hexagonal TaAl (space group P6<sub>3</sub>/mmc) by SCAN → V/N 16.8 A^3/atom
monoclinic In<sub>2</sub>O<sub>3</sub> (space group C2/m), +3% uniaxial deformation along [100] by PBE0 → V/N 12.4 A^3/atom [experimental value: unstrained In2O3 (R-3c): volume 12.61 Å³/atom (diffraction)]
cubic CrIr<sub>3</sub> (space group Pm-3m), +2% uniaxial deformation along [111] by MACE-MPA-0 (machine-learned potential) → V/N 14.2 A^3/atom
BeS2 (space group Pa-3) by N12 → V/N 13.6 A^3/atom
InGa4N2As3 (space group R3m), at 6 GPa by DFT (PBEsol) → V/N 17.6 A^3/atom
trigonal Na<sub>6</sub>OSe<sub>2</sub> (space group P-3m1) by r2SCAN meta-GGA → V/N 20.0 A^3/atom
tetragonal PtCu<sub>2</sub>In (space group P4/mmm) by SCAN → V/N 14.3 A^3/atom
tetragonal Zr<sub>3</sub>Ti<sub>2</sub>Ag (space group P4/mmm) by HSE06 hybrid DFT → V/N 20.3 A^3/atom
rhombohedral CdInAsS (space group R3m), +0.75% uniaxial deformation along [0001] by r2SCAN meta-GGA → V/N 27.2 A^3/atom
RbNaAg2Te2 (space group P-3m1) by WC → V/N 28.8 A^3/atom
orthorhombic Zr<sub>2</sub>Mo (space group Fmmm) by r2SCAN meta-GGA → V/N 20.3 A^3/atom
rhombohedral Sc<sub>2</sub>CF<sub>2</sub> (space group R-3m), biaxially strained by +0.75% in the (0001) plane by PET-MAD-S 1.6+D3(BJ) (machine-learned potential) → V/N 13.0 A^3/atom